Calculated properties

| Crystal | Space group | Method | Computed electronic band gap [eV] | experiment |
|---|---|---|---|---|
| BiYSr2Se5 | #2 | r²SCAN | 2.62 | - |
| Li2GeIrO6 | P2/c | HSE06 | 1.63 | - |
| CuRhRaH6 | #14 | r²SCAN | 0.79 | - |
| Li5PS4Cl2 | #38 | HSE06 | 3.87 | - |
| CrAlScFeTe6 | #4 | r²SCAN+rVV10 | 0.49 | - |
| Sc2Pd3S6 | #12 | rev-vdW-DF2 | 0.00 | - |
| Al2MnLa2SrO9 | #129 | HSE06 | 3.64 | - |
| Bi2B9SeS8 | #164 | HSE06 | 0.50 | - |
| chalcopyrite InLiSe2 | #122 | HSE06 | 2.59 | InLiSe2 (Pna21): band gap 2.83 eV (298 K) |
| CaRh2Se4 | Pnma | r²SCAN | 0.52 | - |
| Ni2Mn2SiAs | #174 | r²SCAN | 0.00 | - |
| CaCl2F12 | #147 | HSE06 | 4.98 | - |
| TiCu2NaTe3 | #160 | r²SCAN | 0.00 | - |
| NbO5P | #2 | DD-RSH-CAM with spin-orbit coupling | 6.28 | - |
| NaClF2 | #166 | HSE06 | 4.20 | - |
| Ir2SrO5 | #6 | r²SCAN | 0.00 | - |
| Rb3S2F | #176 | HSE06 | 2.85 | - |
| Be2Zn2MgTe5 | #160 | r²SCAN+rVV10 | 2.30 | - |
| Ba2Fe2O5 | Cmcm | HSE06 | 4.43 | - |
| In2Ge2S3 | Cm | r²SCAN+rVV10 | 0.07 | - |
| MnFe3O10P2 | #2 | r²SCAN+U | 0.41 | - |
| MoV2O4 | #74 | r²SCAN+U | 0.41 | - |
| ZrAuIn | F-43m | r²SCAN | 0.60 | - |
| TiFe2Si | #62 | r²SCAN | 0.00 | TiFe2Si (full Heusler L2_1, Fm-3m): band gap 0.4 eV (film, 300 K, optical absorption) |